Computed values

Calculations on monoclinic GePb3C3Sn in #6 (+1% biaxial strain in the (100) plane) with DFT (PBEsol) yield a lattice parameter along the a axis of 6.784 Å, a b lattice parameter of 3.806 Å, a unit-cell parameter c of 6.912 Å, a volumetric mass density of 8.393 g/cc, an average distance from each atom to its closest neighbor of 2.312 Å and a shortest bond length from Pb to its first coordination sphere of 2.262 Å. With DFT (PBE), we obtain for tetragonal Pt2Fe in #139 a total magnetic moment per atom of 1.20 μ_B/atom. Calculations on tetragonal Al3As2Sb in #119 (+2% biaxial strain in the (001) plane) with DFT (PBE) yield a strain energy per atom of 5.847 meV per atom and a ⟨σ_∥⟩ (tension positive) of 1.788 GPa. With SevenNet-l3i5 (machine-learned potential), we obtain for cubic zirconium mononitride (-0.8% uniaxial strain along [001]) a softest optical mode frequency at q = 0 (negative if unstable) of 452.4 cm^-1. With PBE+U, we obtain for triclinic NiRb3F6 in #2 a lattice parameter along the a axis of 6.306 Å, a b lattice parameter of 6.325 Å and a unit-cell parameter c of 6.459 Å. In experiments on LaCl3 (hexagonal, P63/m), the band gap is 7.0 eV (single crystal, Ce-doped). With hybrid DFT (HSE06), we obtain for hexagonal lanthanum(III) chloride (LaCl3) in #176 (on the lattice of LaBr3) a calculated lowest direct band-gap energy E_dir of 5.411 eV. Experiment gives unstrained W (Im-3m) a volume of 15.85 Å³/atom (diffraction). With EAM (force field), we obtain for W in Im-3m (-1% biaxial strain in the (110) plane) a cell volume per atom of 15.3 Å3/atom. With PET-OMAD-S (machine-learned potential), we obtain for trigonal NiCo2Si6 in #164 (-1.5% biaxial strain in the (0001) plane, other dimensions held) a strain energy per atom of 7.659 meV per atom and a ⟨σ_∥⟩ (tension positive) of -6.559 GPa. With DFT (PBEsol), we obtain for cubic ordered Hf0.5Zr0.5Nb2 in #216 a volumetric mass density of 9.184 g/cc, an average distance from each atom to its closest neighbor of 2.894 Å, a lattice parameter along the a axis of 7.741 Å and a mean bond length between the Nb site and its 6 nearest neighbours of 2.737 Å. With revTPSS, we obtain for monoclinic BiSn2Ni3Cu in #8 (+2% uniaxial strain along [001]) a density of states within about 0.2 eV of the Fermi energy of 0.519 states/eV per atom. With optB88-vdW, we obtain for TaNbS5 in Amm2 a density of states within about 0.2 eV of the Fermi energy of 0.604 states/eV per atom. Calculations on TiNi in P4/nmm (+3% biaxial strain in the (001) plane) with PET-OMAD-S (machine-learned potential) yield a strain energy per atom of 14.72 meV per atom and a ⟨σ_∥⟩ (tension positive) of 5.794 GPa. Calculations on rhombohedral Cr2BiYO6 in #146 (+3.6% biaxial strain in the (0001) plane) with HSE03 yield a largest on-site spin moment of 2.959 μ_B. With PBE+U, we obtain for Cu6FeO4 in P42/nmc a formation energy per atom of -0.63 eV/atom. Calculations on trigonal Zr3S4Se2 in #164 with DFT-LDA (remark: doubtful: it includes the strain energy of another functional's geometry) yield a formation energy per atom of -1.54 eV/atom. Calculations on Ge2Si in I4/mmm with GFN1-xTB (tight binding) yield a cell volume per atom of 21.1 Å3/atom. Calculations on rhombohedral nickel monoaluminide (NiAl) in #166 (on the lattice of NiPt) with DFT-LDA yield a total magnetic moment per atom of 0.00 μ_B/atom. Calculations on orthorhombic TiSnSrBaO6 in #47 (+1.5% uniaxial strain along [001]) with DFT (PBEsol) yield a cell volume per atom of 13.1 Å3/atom. Calculations on tetragonal ordered AlP0.6As0.4 in #119 with PBEsol+D3(BJ) yield a cell volume per atom of 21.2 Å3/atom. Calculations on cubic Si4Ge3C in #215 (-1.5% uniaxial strain along [111]) with PET-OMAD-S (machine-learned potential) yield a strain energy per atom of 1.495 meV per atom and an applied uniaxial stress (σ > 0 for tension) of -2.097 GPa. Calculations on Cs2LiPb3I9 in P-3m1 with hybrid DFT (HSE06) yield a calculated lowest direct band-gap energy E_dir of 2.013 eV. Calculations on BiScAlN3 in P3m1 with DFT (r2SCAN) (remark: doubtful: the gap is so narrow that the bands may be inverted) yield a conduction-band effective mass of 1.52 m_e. With DFT (PBE), we obtain for Ni2AlSe2 in I4/mmm (on the lattice of Ni2TlSe2) a ρλ along the c-axis of 20.86 10⁻¹⁶ Ω m². Calculations on rhombohedral ScIn3O6 in #155 with DFT (PBEsol) (remark: doubtful: it includes the strain energy of another functional's geometry) yield a formation energy per atom of -2.13 eV/atom.